Computed values

When BiMnTeO6 (C2/c, #15) is calculated with r²SCAN+U, the density is 6.90 g/cm³.
When TaIrSn (F-43m, #216) is calculated with HSE06 hybrid DFT, the formation energy is -0.72 eV/atom.
When ThB6 (Pm-3m, #221) is calculated with r2SCAN meta-GGA, the volume is 9.9 Å³/atom. Measurements on it find a volume of 9.94 Å³/atom (diffraction).
When CoSeS (P213) is calculated with PBEsol+DMFT at 600 K with a fixed double counting, paramagnetic, the paramagnet's gap by DMFT is 0.0 eV, the mass enhancement by DMFT is 2.7, the electronic heat capacity coefficient γ by DMFT, per formula unit is 19.8 mJ/(mol K²), the largest instantaneous local moment along one axis by DMFT is 1.53 μB and the paramagnet's largest lasting local moment along one axis by DMFT is 0.8 μB.
We ran r2SCAN meta-GGA on Dy2Ga7Ge5 (P1) and found that its formation energy is -0.29 eV/atom.
We ran r²SCAN+U+rVV10 on Mn2FeCl6 (P4_2/mnm, #136) and found that its volume is 21.9 Å³/atom.
When Li5AgS3 (Imm2, #44) is calculated with r²SCANh, the computed least direct gap is 3.69 eV, the density is 2.73 g/cm³ and the energy above competing phases is 13 meV/atom.
We ran DFT (PBE) on NaBF4 (C222_1, #20) and found that its volume is 21.6 Å³/atom. In experiments on NaBF4 (Cmcm), the volume is 12.11 Å³/atom (diffraction).
When CaRh6As4 (P-6m2, #187) is calculated with the RPA on formation and cohesion (on PBEsol's orbitals) (remark: from grey As), the formation energy by the RPA is -0.67 eV per atom.
When Mo3S4 (P-1, #2) is calculated with r2SCAN meta-GGA, the net magnetic moment is 0.00 μB/atom.
When KScIr4P4 (P4/mmm, #123) is calculated with r2SCAN meta-GGA, the formation energy is -0.76 eV/atom.
When Fe4AlCr3O12 (R32, #155) is calculated with r²SCAN+U, the net magnetic moment is 0.00 μB/atom.
When La3W2N7 (I4/mmm, #139) is calculated with r2SCAN meta-GGA, the net magnetic moment is 0.00 μB/atom.
When LiCr5S8 (C2/m) is calculated with r2SCAN meta-GGA, the formation energy is -1.03 eV/atom.
We ran r²SCAN+U on MnSeO3 (Pnma) and found that its computed band gap is 3.73 eV.
When KFeF4 (Cmcm, #63) is calculated with r2SCAN meta-GGA, the density is 3.11 g/cm³, the energy above competing phases is -14 meV/atom and the cohesive energy is 4.33 eV/atom.